DFT results

Within PBEsol, Ba$_{2}$O$_{6}$PbRu (#123) (uniaxially strained by +3.6% along [100], zero transverse strain) is found to have a density of states within about 0.2 eV of the Fermi level of 0.166 states/eV per atom, a spin polarisation near the Fermi level of -10.03 %, a largest spin moment on one atom of 1.916 μB and a uniaxial stress, positive in tension of 7.453 GPa.
Al$_{3}$In$_{3}$N$_{5}$P (#156) ((0001) biaxial strain, ε = +1.6%) was studied in PET-OMAD-S (machine-learned potential), where its energy relative to the unstrained cell equals 3.613 meV/atom and its mean in-plane stress, positive in tension equals 2.678 GPa.
GeSi$_{7}$Sn$_{4}$ (#6) was studied in GFN1-xTB (tight binding), where its shear modulus (Hill average) equals 25.80 GPa and its Young's modulus (Hill average) equals 69.25 GPa.
Within PBEsol, CuInPd$_{2}$ (#187) is found to have a density of states within about 0.2 eV of the Fermi level of 0.182 states/eV per atom and a mean Fermi velocity of 5.191 10⁵ m/s.
Within PBEsol+D3, ordered GaTe$_{0.125}$Se$_{0.875}$ (#156) is found to have a mean electron effective mass of 0.09 electron masses.
Within PBE+D3, BeCd$_{4}$Te$_{8}$Zn$_{3}$ (#6) (remark: doubtful: it includes the strain energy of another functional's geometry) is found to have a formation energy of -0.36 eV per atom.
silicon dioxide (#82) ((110) biaxial strain, ε = -0.75%) was studied in PET-OMAD-S (machine-learned potential), where its energy relative to the unstrained cell equals 0.338 meV/atom and its mean in-plane stress, positive in tension equals -0.429 GPa.
Within PBEsol, an atomically thin sheet of GST-124 is found to have a formation energy of -0.08 eV per atom.
Experimentally, unstrained PbTiO3 (P4mm) has a volume of 12.63 Å³/atom (diffraction). Within AM05, tetragonal PbTiO3 (P4mm) (+2.4% uniaxial strain along [110]) is found to have a volume of 13.0 Å³ per atom.
Within PBEsol0, AuKS (#63) (uniaxially strained by -2.4% along [001], zero transverse strain) is found to have a calculated smallest direct gap of 3.507 eV.
CGePb$_{2}$ (#6) was studied in PBEsol (remark: doubtful), where its density of states within about 0.2 eV of the Fermi level equals 0.323 states/eV per atom.
As measured, unstrained Cs6OCl4 (R-3c) has a volume of 38.18 Å³/atom (diffraction). Within PBEsol, Cs6OCl4 (R-3c) (+2% uniaxial strain along [0001]) is found to have a volume of 37.7 Å³ per atom.
Within PET-OMat-S (machine-learned potential), Cd$_{5}$Hg$_{2}$S$_{6}$Te (#160) is found to have a lowest optical phonon at the zone centre (negative if imaginary) of 18.96 cm⁻¹.
BaPd2PAs (P4/mmm) (+3% biaxial strain in the (001) plane) was studied in PBEsol, where its volume equals 21.4 Å³ per atom.
BaV3O7 (Pmmn) was studied in PBE+U, where its largest spin moment on one atom equals 1.070 μB.
SrIn2 (P63/mmc) (-1% uniaxial strain along [1-100]) was studied in PET-OMAD-S (machine-learned potential), where its energy relative to the unstrained cell equals 0.512 meV/atom and its uniaxial stress, positive in tension equals -0.587 GPa.
Within PET-OMAD-S (machine-learned potential), TaNbN2 (P-6) (+1% uniaxial strain along [0001]) is found to have a volume of 11.4 Å³ per atom.
hexagonal mercury oxide was studied in LDA, where its calculated smallest direct gap equals 1.268 eV.
AlCsSeTe (#69) was studied in PBE, where its volume equals 35.7 Å³ per atom.
Within SevenNet-0 (machine-learned potential), FH$_{2}$La (#191) (+1.6% [11$\bar{2}$0] uniaxial strain) (remark: without LO-TO splitting) is found to have a highest zone-center phonon frequency of 1184 cm⁻¹.
D019 Ti3Ga (P63/mmc) was studied in PBEsol, where its lowest optical phonon at the zone centre (negative if imaginary) equals 135.0 cm⁻¹.
BaMgZrTiO6 (F-43m) was studied in MACE-MPA-0 (machine-learned potential), where its volume equals 13.4 Å³ per atom.
GaN$_{3}$Sc$_{2}$ (#71) (at the lattice parameters of Sc$_{2}$AlN$_{3}$) was studied in PBEsol (remark: without LO-TO splitting), where its highest zone-center phonon frequency equals 624 cm⁻¹.
Within PBEsol, ordered Ga$_{0.5}$Sc$_{0.5}$N (#123) is found to have a volume of 10.4 Å³ per atom.
TaVC (P3m1) was studied in PET-OMat-S (machine-learned potential), where its formation energy equals -0.53 eV per atom.
An atomically thin sheet of ClIn$_{2}$N was studied in HSE06@PBE, where its electron affinity equals 4.39 eV.
Experimentally, BaZrO3 (Pm-3m) at ambient pressure has a volume of 14.73 Å³/atom (diffraction). cubic BZO (at 1.5 GPa) was studied in PBEsol, where its volume equals 14.5 Å³ per atom.
indium(III) antimonide (#166) (at 2 GPa) was studied in BLYP, where its density of states within about 0.2 eV of the Fermi level equals 0.667 states/eV per atom and its mean Fermi velocity equals 9.550 10⁵ m/s.
Within rSCAN, an atomically thin sheet of ordered Sn$_{0.5}$Ge$_{0.5}$O$_{2}$ (-1.6% uniaxial strain along the shortest lattice vector) is found to have an ionization potential of 9.02 eV.
Within r²SCAN, BaRbFe4As4 (Cmmm) (spins alternating (001) planes) is found to have a net magnetic moment of 0.00 μB per atom.
Within r²SCAN, ordered W$_{0.5}$Mo$_{0.5}$ (#38) (-1.5% [010] uniaxial strain) is found to have a density of states within about 0.2 eV of the Fermi level of 0.488 states/eV per atom.
Within PBEsol, CoMnY (#74) ((001) biaxial strain, ε = -1%) is found to have a volume of 15.1 Å³ per atom.